DFT results

When ScGaSi2 [No. 164] is calculated with N12, the density of states within about 0.2 eV of the Fermi energy is 0.296 states/eV per atom.
When Mg3Lu4Al [No. 123] (ε_biax = +2.4% in the (001) plane) is calculated with EV93, the density of states within about 0.2 eV of the Fermi energy is 0.777 states/eV per atom.
We ran HSE06+D3 on CBr3F3Ge [No. 12] (under 4 GPa pressure) (remark: doubtful) and found that its reciprocal of the direction-averaged inverse hole effective mass is 1.480 m0.
When HfV2WO10 [P4] (at 10 GPa) is calculated with r²SCAN (remark: doubtful: two programs disagree under PBEsol), the R(589 nm) is 21.43 % and the Im(ñ) at 193 nm is 1.083.
When TaZrAl4 [No. 216] is calculated with r²SCAN, the R(589 nm) is 53.09 %, the n at 589 nm is 3.842, the Im(ñ) at 589 nm is 3.053, the n at 193 nm is 1.371 and the Im(ñ) at 193 nm is 2.727.
We ran GGA-PBEsol on lithium aluminum selenide (LiAlSe2) [No. 122] and found that its reciprocal of the direction-averaged inverse hole effective mass is 0.536 m0.
We ran HSE06 on In5Al3P4Sb4 [R3m] (+1.6% biaxial strain in the (0001) plane) and found that its volume is 28.7 A^3/atom.
We ran GGA-PBEsol on lead orthogermanate (Pb2GeO4) [No. 62] (remark: without LO-TO splitting) and found that its highest-frequency Γ mode without LO–TO splitting is 748 cm^-1.
When Ag4Sn [No. 12] (ε_biax = +3.6% in the (100) plane) is calculated with r²SCAN (remark: doubtful), the strain energy is 8.749 meV per atom.
When LiCd2InTe4 [No. 121] is calculated with GGA-PBEsol, the Voigt–Reuss–Hill shear modulus is 11.98 GPa, the E_Hill is 32.00 GPa, the C11 is 41.57 GPa, the C12 is 26.71 GPa and the C13 is 27.77 GPa.
When Cd5HgS3TeSe2 [No. 8] (ε_biax = -0.8% in the (001) plane) is calculated with GW (G0W0 from r2SCAN), the calculated bandgap is 1.09 eV.
When Li2Ba2BiSb [No. 74] (ε_biax = -2% in the (001) plane) is calculated with HSE06, the unit-cell parameter a is 6.910 Å, the lattice parameter b is 6.909 Å, the unit cell dimension c is 15.57 Å, the mass per unit volume is 5.533 g/cm3, the average distance from each atom to its closest neighbor is 3.106 Å and the shortest bond length from Bi to its first coordination sphere is 2.965 Å.
When Ba3ZnSe4 [No. 167] (ε_[0001] = +1.6%, uniaxial) is calculated with evGW@r2SCAN, the calculated bandgap is 3.13 eV.
We ran AM05 on Ta8Pb [No. 139] and found that its density of states within about 0.2 eV of the Fermi energy is 1.028 states/eV per atom.
We ran r²SCAN on Y2Pt2Ga3 [No. 12] and found that its ΔH_f is -1.02 eV per atom.
We ran GLLB-SC on ordered In0.5Al0.5Sb [No. 115] (under 2 GPa pressure) and found that its calculated direct gap E_g,dir is 1.381 eV.
We ran r²SCAN on Zr2NiSbP [No. 194] ((0001) in-plane biaxial strain of +3.6%, no out-of-plane cell relaxation) and found that its density of states within about 0.2 eV of the Fermi energy is 0.583 states/eV per atom, its strain energy is 42.00 meV per atom and its average in-plane stress (σ_xx + σ_yy)/2 (tensile > 0) is 9.452 GPa.
When PtNi7 [No. 187] is calculated with EAM (force field), the Voigt–Reuss–Hill shear modulus is 72.75 GPa, the E_Hill is 193.1 GPa, the C11 is 314.9 GPa, the C12 is 163.8 GPa, the C13 is 110.1 GPa and the C33 is 288.9 GPa.
When Ta2GeSeTe [No. 156] is calculated with rev-vdW-DF2, the B_0 is 51 GPa.
We ran GGA-PBEsol on La4Ag2PbGa [No. 166] (ε_[11-20] = +3.6%, uniaxial) and found that its volume is 27.6 A^3/atom.
When HfMn2Ni9 [No. 139] (I4/mmm configuration, 67% heteroatomic pairs) is calculated with GGA-PBEsol, the density of states within about 0.4 eV of the Fermi energy is 0.959 states/eV per atom, the DOS spin polarization near E_F is 14.52 %, the Voigt–Reuss–Hill shear modulus is 98.53 GPa, the E_Hill is 254.5 GPa, the Γ-point frequency of the computational cell's topmost phonon branch is 303.8 cm^-1 and the largest local magnetic moment (spin contribution) is 3.163 μ_B.
When HfTiAg [P4/mmm] is calculated with LAK, the density of states within about 0.2 eV of the Fermi energy is 0.380 states/eV per atom.
We ran r²SCAN on wurtzite cadmium telluride and found that its volume is 35.3 A^3/atom. Measurements on CdTe (F-43m) find a volume of 34.01 Å³/atom (diffraction).
When Cu2Ni3Sn2 [No. 12] is calculated with PET-OMat-S (machine-learned potential), the volume is 16.0 A^3/atom.
When KTiTe2 [No. 160] (in the unit cell of KZrTe2) is calculated with LDA, the net spin moment is 0.13 μB/atom.
We ran GGA-PBEsol on ZnMg2S3 [No. 156] and found that its calculated bandgap is 2.52 eV.
When Tl2MnSiSe4 [No. 121] is calculated with GGA-PBEsol, the v_t (polycrystal) is 1.409 km/s and the elastic-constant Debye temperature T_D is 160.4 K.
When TiMo3S2Te6 [No. 156] (under 4.5 GPa pressure) is calculated with HSE06, the calculated bandgap is 0.00 eV.
When W5Mo7 [P2/m] (+2% biaxial strain in the (001) plane) is calculated with MS2, the density of states within about 0.4 eV of the Fermi energy is 0.539 states/eV per atom.
We ran SevenNet-l3i5 (machine-learned potential) on Ba2ZrNbO6 [No. 123] and found that its lowest optical-branch frequency at the BZ center (negative for an imaginary mode) is 72.96 cm^-1.
When PdNi6Ag2In3 [No. 156] is calculated with MS1, the density of states within about 0.4 eV of the Fermi energy is 0.775 states/eV per atom.
We ran SevenNet-0 (machine-learned potential) on Ca4Ga3Ge [No. 25] and found that its Voigt–Reuss–Hill shear modulus is 15.63 GPa, its E_Hill is 41.11 GPa, its ν_H is 0.315, its polycrystalline longitudinal elastic wave velocity v_l is 4.075 km/s, its v_t (polycrystal) is 2.117 km/s and its elastic-constant Debye temperature T_D is 237.2 K.